Computed values

HSE06 run on zeta-vanadium pentoxide finished: calculated direct gap Eg^dir = 3.40 eV, mass per unit volume = 3.42 g/cm³, formation energy with respect to competing phases = 40 meV atom⁻¹; vs experiment: V2O5 (Pmmn): smallest direct gap 2.3 eV (powder, diffuse reflectance); V2O5 (orthorhombic, Pmmn): density 3.352 g/cm³ (298 K)